DFT results

CdHgZn2S4 (space group P-42m) | PBEsol | energy of formation: -0.61 eV per atom
alpha-Zr (space group P63/mmc), +3% shear strain between [11-20] and [0001] | rev-vdW-DF2 | density of states within about 0.2 eV of the Fermi level: 1.110 states/eV per atom | mean Fermi velocity: 2.934 10⁵ m/s | energy relative to the unstrained cell: 1.360 meV/atom | shear stress: 0.644 GPa
AuIrO2 (space group P6_3/mmc) | N12 | lowest optical phonon at the zone centre (negative if imaginary): 47.89 cm⁻¹
SrTiO3 (space group R-3) | PBEsol | volume: 13.0 Å³ per atom [experimental value: SrTiO3 (Pm-3m): volume = 11.91 Å³/atom (diffraction)]
Mg2ZrPt4Ge (space group P4/mmm) | r2SCAN | density: 12.67 g/cm³ | mean distance to the nearest neighbour: 2.758 Å | lattice constant a: 4.279 Å | lattice constant c: 7.105 Å | mean distance from the Pt site to its 14 nearest neighbours: 2.961 Å
ZnIn2SiP4 (space group I-42m) | HSE06 (remark: without LO-TO splitting) | top optical phonon: 461 cm⁻¹
CaAgMgSi2 (space group I-4m2) | r2SCAN | volume: 19.8 Å³ per atom
GaB2P3 (space group P3m1), at a pressure of 4 GPa | LDA | volume: 13.4 Å³ per atom
LaIr2Al3 (space group P6/mmm) | r2SCAN | resistivity at 300 K: 20.2 μΩ cm
Sr4PdPt3As4 (space group C2) | MACE-MPA-0 (machine-learned potential) | bulk modulus: 68 GPa
anatase TiO2 (space group I4_1/amd) | HSEsol | calculated band gap: 3.46 eV [experimental value: band gap = 3.2 eV (anatase)]
Ba2CN2BrCl (space group Cm) | LDA (remark: doubtful) | hole mass (harmonic mean over directions): 2.250 m_e
CaPbC4N4S4 (space group C2) | r2SCAN | mean electron mass: 0.91 electron masses
MgSc2In3 (space group P2/m) | PET-OMAD-S (machine-learned potential) | volume: 21.6 Å³ per atom
AlYGaSn (space group Pmmm) | MACE-MPA-0 (machine-learned potential) | bulk modulus: 64 GPa
YTlSSe (space group P-6m2) | HSE06 | bulk modulus: 44 GPa
PbGeSTe (space group Cm) | BLYP (remark: doubtful: it includes the strain energy of another functional's geometry) | energy of formation: -0.23 eV per atom
P2Te2O7 (space group C2/m) | r2SCAN (remark: doubtful) | mean electron mass: 0.68 electron masses
K3AuC4N4 (space group R3c) | r2SCAN+D3(BJ)-ATM | calculated band gap: 4.70 eV
HfNb2VC4 (space group I4/mmm) | PBEsol | density of states within about 0.2 eV of the Fermi level: 0.394 states/eV per atom | shear modulus (Hill average): 204.3 GPa | Young's modulus (Hill average): 498.7 GPa | elastic constant C11: 644.0 GPa | elastic constant C12: 119.9 GPa | elastic constant C13: 122.0 GPa
MoIr4Al5 (space group P4/mmm) | r2SCAN | density of states within about 0.2 eV of the Fermi level: 0.414 states/eV per atom
gamma-TiCu, under +4.5% shear between [100] and [001] | PBEsol | lowest optical phonon at the zone centre (negative if imaginary): 171.1 cm⁻¹
CaMgVI6 (space group P312), +2% biaxial strain in the (0001) plane, other dimensions held | r2SCANh | largest spin moment on one atom: 2.683 μB
Ta2Sn (space group P6_3/mmc) | HSE06 (remark: without LO-TO splitting) | top optical phonon: 223 cm⁻¹
Sn5STe4 (space group R-3m), at the lattice parameters of Pb5STe4 | HSE06 | calculated band gap: 0.32 eV
Mg5InSi (space group P4/mmm) | optB86b-vdW | volume: 22.1 Å³ per atom
BiSbTe3 (space group P2/m) | r2SCAN+D3(BJ) | lattice constant a: 7.522 Å | lattice constant b: 4.332 Å | lattice constant c: 10.71 Å | density: 6.987 g/cm³ | mean distance to the nearest neighbour: 3.046 Å | β of the conventional cell: 103.6 °
Cd7S3Te4 (space group Imm2) | r2SCAN | volume: 30.6 Å³ per atom
Zr2FeHg (space group P4/mmm) | PBEsol | longitudinal speed of sound in a polycrystal: 3.925 km/s | transverse speed of sound in a polycrystal: 1.508 km/s | elastic Debye temperature: 193.5 K
BaCdO2 (space group P3_121) | HSE06 | highest zone-centre vibration of the computed cell: 549.8 cm⁻¹
SrBi2O4 (space group C2/m) | HSE06+D3(BJ) | energy of formation: -1.75 eV per atom
Sn3Se4Te2 (space group P3m1), at 2 GPa | rVV10 (remark: doubtful: it relaxed to a cell whose proportions differ from the given one's by over 8%; without LO-TO splitting) | top optical phonon: 184 cm⁻¹